Simulation summary

Calculations on LuScAl2O6 (R3) with DFT (PBEsol) yield a cell volume per atom of 9.9 Å3/atom.

With DFT (PBE), we obtain for Bi2ZrWO8 (C2, #5) (-1.2% isotropic strain within the (010) plane) (remark: doubtful) an average electron effective mass of 0.85 m_0.

Calculations on rock-salt MgO (+0.8% isotropic strain within the (001) plane) with DFT (PBEsol) yield a reciprocal of the direction-averaged inverse hole effective mass of 0.834 m_0, a ΔE vs. the undeformed cell of 1.067 meV per atom and an average in-plane stress (σxx + σyy)/2 (tensile > 0) of 2.548 GPa.

Measurements on CuGaS2 (I-42d) find a volume of 18.75 Å³/atom (diffraction). With PET-MAD-S 1.6 (machine-learned potential), we obtain for chalcopyrite CuGaS2 (I-42d) a cell volume per atom of 18.6 Å3/atom.

Experimentally, Li8SnO6 (R-3) has a volume of 8.77 Å³/atom (diffraction). With PET-OMat-S (machine-learned potential), we obtain for Li8SnO6 (R-3, #148) a cell volume per atom of 9.0 Å3/atom.

With PET-OMat-S+D3(BJ) (machine-learned potential), we obtain for SnPtS4 (P2/m, #10) (+1% isotropic strain within the (100) plane) a cell volume per atom of 20.0 Å3/atom.

Measurements on SiC (β (cubic, diamond-type), F-43m) at ambient pressure find a band gap of 2.2 eV. With GFN1-xTB (tight binding), we obtain for zinc-blende SiC (under 2.5 GPa) a calculated band gap of 1.92 eV.

Calculations on Mg3ZnO4 (P4/mmm, #123) with r²SCAN+rVV10 yield a cell volume per atom of 9.3 Å3/atom.

With r2SCAN meta-GGA, we obtain for Sr2NbWO6 (P4/m, #83) (under 12 GPa) a DOS near EF (about ±0.2 eV) of 0.231 states/eV per atom.

With SCAN, we obtain for cubic perovskite BaNbO3 ([110]–[001] shear strain: +4.5%) a calculated band gap of 0.00 eV.

In the lab, AlN (P63mc) shows a volume of 10.43 Å³/atom (diffraction). Calculations on AlN (P-6m2, #187) with PBEsol+D3 yield a cell volume per atom of 8.9 Å3/atom.

With RPBE, we obtain for a free-standing 2D crystal of SnSeS a calculated direct band gap of 1.070 eV.

As measured, unstrained CoPd (alloy, Fm-3m) has a saturation moment per atom of 1.165 μB (magnetic induction). With DFT (PBE), we obtain for CoPd (P-6m2, #187) (constrained to the CoAg lattice) a magnetization M of 1.16 μB/atom.

As measured, unstrained KTaO3 (cubic perovskite, Pm-3m) has a static permittivity of 4000 (ceramic, 10 K, LCR meter dielectric spectroscopy). Calculations on KTaO3 (Pm-3m, #221) (-4.5% axial strain in the [111] direction) with r2SCAN meta-GGA yield a static εr of 391.1.

In experiments on NaS (R-3m), the volume is 26.23 Å³/atom (diffraction). With DFT (PBE), we obtain for beta-NaS a cell volume per atom of 22.9 Å3/atom.

Calculations on ScZnInO4 (R3m, #160) with DFT (PBEsol) yield a cell volume per atom of 12.6 Å3/atom.